Computed values

We ran GGA-PBEsol on CeGa [Cmcm] (remark: doubtful) and found that its density of states within about 0.2 eV of the Fermi level is 3.897 states/eV per atom.
We ran GGA-PBEsol on Cu3In2Bi [Amm2] (at 10 GPa) and found that its density of states within about 0.2 eV of the Fermi level is 0.322 states/eV per atom.
We ran HSE06 on TiMoInC [No. 186] and found that its density of states within about 0.2 eV of the Fermi level is 0.300 states/eV per atom.
When Ca₂Zn₄AlSi₃ [No. 21] is calculated with HSE06, the formation energy is -0.19 eV per atom.
We ran rVV10 on O1-NiO₂ (under uniaxial strain of +0.8% in the [11̄00] direction) (remark: doubtful: it relaxed to a cell whose proportions differ from the given one's by over 8%) and found that its theoretical smallest direct gap is 0.906 eV.
We ran r2SCAN+rVV10 on Ca₄Pd₃PtZn₂ [No. 5] and found that its formation energy is -0.74 eV per atom.
We ran GGA-PBEsol on RbTaCl₆ [No. 166] and found that its formation energy is -1.61 eV per atom. Experiment gives RbTaCl6 (phase not stated) a formation enthalpy of -1363.9 kJ/mol (single crystal, 298 K).
When IrF3 [R-3c] is calculated with GGA-PBEsol, the volume is 12.1 Å³ per atom. In the lab, it shows a volume of 12.13 Å³/atom (diffraction).
When Mg2ScVO6 [R3] is calculated with HSE06 (remark: doubtful: it includes the strain energy of another functional's geometry), the formation energy is -2.91 eV per atom.
We ran GGA-PBEsol on Si13C [Imm2] (at 20 GPa) and found that its volume is 15.8 Å³ per atom.
We ran HSE06+D3(BJ) on TiPt₂Se₃Te₃ [No. 157] (-1.2% biaxial strain parallel to (0001)) and found that its theoretical band gap is 0.67 eV.
We ran PET-OMAD-S (machine-learned potential) on WPd3Cu2 [P4/mmm] and found that its volume is 13.6 Å³ per atom.
When ZrSnPtS₆ [No. 156] (-0.5% biaxial strain parallel to (0001)) is calculated with HSE06+D3, the theoretical smallest direct gap is 2.099 eV, the energy relative to the unstrained cell is 0.681 meV/atom and the mean in-plane stress, positive in tension is -0.961 GPa.
When Sc₂Ru₆B [No. 225] is calculated with GGA-PBEsol, the volume is 13.9 Å³ per atom.
When Sc₃Cu₄Si₄ [No. 71] is calculated with GAM, the theoretical band gap is 0.00 eV.
When CoFe7 [Fm-3m] is calculated with TM (remark: doubtful: it includes the strain energy of another functional's geometry), the formation energy is 0.16 eV per atom.
We ran PBEsol+SOC on Cd₃SnPb₂As₃Sb₃ [No. 8] and found that its density of states within about 0.4 eV of the Fermi level is 0.178 states/eV per atom.
When VTaCTe₂ [No. 156] (in the unit cell of VTaCSe₂) is calculated with HSE06+D3(BJ), the theoretical band gap is 0.00 eV.
We ran GGA-PBEsol on Ta₂FeZn [No. 123] and found that its density is 13.63 g/cm³, its mean distance to the nearest neighbour is 2.656 Å, its lattice constant a is 2.864 Å, its lattice constant c is 7.174 Å and its mean distance from the Ta site to its 13 nearest neighbours is 2.800 Å.
When ScPd₅Al₄ [No. 123] is calculated with r2SCAN+SOC, the formation energy is -0.90 eV per atom.
When Cd₃PbS₃Se [No. 123] is calculated with PET-OMat-S (machine-learned potential), the elastic constant C44 is 24.16 GPa, the Poisson's ratio (Hill average) is 0.286, the longitudinal speed of sound in a polycrystal is 3.910 km/s, the transverse speed of sound in a polycrystal is 2.140 km/s and the elastic Debye temperature is 249.1 K.
When LiAgSnN₂ [No. 115] is calculated with LDA, the theoretical band gap is 0.00 eV.
We ran MS0 on Zr₃S₄Te₂ [No. 156] (under 4.5 GPa) and found that its density of states within about 0.2 eV of the Fermi level is 0.243 states/eV per atom.
We ran GGA-PBEsol on Rb₂BaCd₂Se₄ [No. 12] and found that its bulk modulus is 19 GPa.
When InAlS₂ [No. 12] is calculated with LDA, the density of states within about 0.2 eV of the Fermi level is 0.066 states/eV per atom.
When Al₅HfN₆ [No. 12] is calculated with PET-OMat-S (machine-learned potential), the formation energy is -1.17 eV per atom.
When Ga₆Al₂Se₅S₃ [No. 156] (under 2 GPa) is calculated with HSE06+D3, the theoretical smallest direct gap is 2.401 eV.
We ran r²SCAN on CaPd₃Ge [No. 74] (in the unit cell of BaPd₃Ge) and found that its bulk modulus is 43 GPa.
We ran r²SCAN on C15b MgYNi₄ (under uniaxial strain of +2% in the [110] direction) and found that its density of states within about 0.2 eV of the Fermi level is 0.766 states/eV per atom, its energy relative to the unstrained cell is 2.576 meV/atom and its uniaxial stress, positive in tension is 3.074 GPa.
When CePt₄In [No. 216] (-2% biaxial strain parallel to (001)) is calculated with r²SCAN, the theoretical band gap is 0.00 eV. In the lab, unstrained CePt4In (cubic, F-43m) shows a band gap of 0 eV (a metal, no gap).
We ran rVV10 on C₂H₆Zn [No. 14] (under 1 GPa) and found that its volume is 8.9 Å³ per atom. Experimentally, C2H6Zn (P21/c) at ambient pressure has a volume of 10.61 Å³/atom (150 K, diffraction).
We ran HSE06 on Ca₃Sc₃Si₂TaO₁₄ [No. 150] (remark: doubtful) and found that its hole mass (harmonic mean over directions) is 4.160 m_e.